DFT results

Formula, Symmetry, Case, Theory, Remark, Conduction-band effective mass [mₑ], measured
Hf3S4Se2, -, sheet, WC, doubtful, 0.40, -
ordered GaSe0.5S0.5, -, sheet, r2SCAN, doubtful, 0.46, -
rhombohedral potassium niobate, R3m, "biaxial ε∥ = -1%, (0001) plane", SCAN, -, 0.74, -
ordered Cd0.75Zn0.25S, Cm, "ε_[100] = -2.4%, uniaxial", PBEsol, -, 0.13, -
Al8C4OS3, R3m, -, PBEsol, -, 0.32, -
MgLa2TiO6, P21/c, -, vdW-DF2, -, 2.34, -
KSbS2, R-3m, -, PW91, -, 0.25, -
ferroelectric lithium niobate, -, "uniaxial strain ∥ [1-100]: -3%, transverse dimensions constant", r²SCAN+D3(BJ), doubtful, 1.14, -
cubic FeSbV, -, -, LDA (VWN), doubtful: the gap is so narrow that the bands may be inverted, 0.51, -
SbTaO4, Cmmm, -, MS2, -, 0.44, -
BCa3N3, P4/mmm, "ε_[100] = +0.75%, uniaxial", LDA, -, 0.36, -
MgO7Pb2Sr2, P-421m, -, LAK, -, 0.41, -
Ba2O9SrZr3, Cmmm, -, PBE, -, 0.51, -
ordered Sn0.125Si0.875C, Pm, -, GFN1-xTB (tight binding), -, 0.59, -
ordered PbS0.25Se0.75, Pmm2, -, vdW-DF-C09, doubtful, 0.13, -
CsLiO, Cmcm, -, PBEsol, -, 0.44, -
Cu2GaAlSe4, I-4, +3% uniaxial strain along [100], LDA, -, 0.06, -
indium sulfide, -, "sheet, fixed Sb2S3 cell", LDA, -, 0.26, -
Ba2CaMoO6, Fm-3m, "biaxial ε∥ = +3%, (001) plane", SCAN, -, 0.97, -
HgZn3Te4, Amm2, -1% uniaxial strain along [010], PBEsol, -, 0.05, -
Cu2GaAlO4, P-3m1, -1% biaxial strain in the (0001) plane, LDA, -, 0.53, -
GeO12Si4Sn, C2, "biaxially strained by -2.4% in the (001) plane, cell otherwise fixed", RPBE, -, 0.78, -
Cl2F2PbSn, P4mm, -, GLLB-SC, -, 0.50, -
ordered In0.5Ga0.5P, R3m, -, r²SCAN+D4, -, 0.09, "In0.5Ga0.5P (alloy, F-43m): electron mass = 0.092 m_e (film, optically detected cyclotron resonance)"